PBE run on FeCoPtNi in Pmmm, orthorhombic finished: D(E) averaged from about 0.2 eV below to about 0.2 eV above EF = 0.699 states/eV per atom, mean Fermi velocity ⟨vF⟩ = 3.605 10⁵ m/s, spin polarization near the Fermi level = -50.19 %, largest on-site spin moment = 2.914 μ_B
PBEsol run on Si4C3Ge in Cm, -3% uniaxial strain along [100] finished: longest Si–X distance (X = first-shell neighbor) = 2.116 Å, mean transverse strain ε_trans = 0.800 %
PET-MAD-S 1.6 (machine-learned potential) run on Y3PbC in Pm-3m, cubic finished: formation energy from the elements = -0.75 eV atom⁻¹
vdW-DF-cx run on HfSi5Ge6 in Cm, monoclinic finished: atomic volume = 21.1 Å^3/atom
GW (G₀W₀@PBE) run on GeS2 in P42/nmc, -3% biaxial strain in the (001) plane finished: theoretical lowest direct band-gap energy E_dir = 2.716 eV
PBE run on CdZn3O4 in Amm2, orthorhombic, +4.5% biaxial strain in the (001) plane, other dimensions held (remark: without LO-TO splitting) finished: highest phonon wavenumber at q = 0 (without LO–TO splitting) = 458 cm-1
GW (G₀W₀@PBE) run on ScTaO4 in P21, monoclinic finished: theoretical band gap Eg = 4.54 eV
HSE06@PBE run on YGe2SbTe5 in P3m1, trigonal, at 4 GPa (remark: doubtful: the step to a band edge, which was taken from another method's bands, may not hold here) finished: theoretical lowest direct band-gap energy E_dir = 0.493 eV
PET-MAD-S 1.6 (machine-learned potential) run on zincblende SiGe in F-43m, cubic (remark: without LO-TO splitting) finished: highest phonon wavenumber at q = 0 (without LO–TO splitting) = 413 cm-1 [measured: Si0.5Ge0.5 (diamond-type random alloy, Fd-3m): highest zone-centre phonon = 490 cm⁻¹ (film, 300 K, Raman scattering)]
MACE-MPA-0 (machine-learned potential) run on Sr2Bi2O5 in P21/c finished: formation energy from the elements = -2.10 eV atom⁻¹
PET-OMat-S (machine-learned potential) run on PtNi3 in C2/m finished: atomic volume = 12.1 Å^3/atom
LDA run on Pb2ZrTiO6 in Pmm2, -1% biaxial strain in the (001) plane finished: theoretical lowest direct band-gap energy E_dir = 2.267 eV
PBE run on TaNb6N7 in P-6m2, -1.2% biaxial strain in the (0001) plane finished: atomic volume = 10.7 Å^3/atom
LDA run on spinel CuCr2S4, started as Fd-3m finished: theoretical band gap Eg = 0.00 eV [measured: band gap = 0 eV (spinel, metallic, no gap)]
PBE run on CsCl-type CsI in Pm-3m finished: atomic volume = 50.9 Å^3/atom [measured: volume = 47.62 Å³/atom (diffraction)]
PBEsol run on PbGeTi2O6 in P4/mmm, at 5 GPa finished: direction-averaged hole mass mh (harmonic mean) = 0.398 m0
PBE+U run on Tm2GdMn6Ge6 in I4/mmm, tetragonal (remark: 4f levels left out) finished: theoretical band gap on the k-point mesh, which may exceed the true gap (0 if below 0.1 eV) = 0.00 eV
GW (G₀W₀@PBEsol) run on Mo2Se3Te in P3m1, trigonal, +1.6% biaxial strain in the (0001) plane finished: theoretical band gap Eg = 0.88 eV [measured: Mo2Se3Te (alloy, P63/mmc): optical gap = 1.42 eV (1 layer, photoluminescence peak)]
LDA run on TiSnS4 in Pc, monoclinic, +2.4% biaxial strain in the (001) plane, other dimensions held finished: theoretical band gap Eg = 0.00 eV
PBE run on Sc8InGaN10 in P-1, triclinic finished: me* = 0.35 m0
HSEsol run on GaS, free-standing 2D crystal finished: theoretical band gap Eg = 3.31 eV
LDA run on WC-type VN in P-6m2, hexagonal (remark: doubtful) finished: D(E) averaged from about 0.2 eV below to about 0.2 eV above EF = 0.158 states/eV per atom
HSE06 run on Sn4SSeTe2, free-standing 2D crystal finished: theoretical band gap Eg = 0.93 eV
r²SCAN run on hexagonal diamond Si in P63/mmc finished: ΔE (vs. R-3 phase) = -185.3 meV atom⁻¹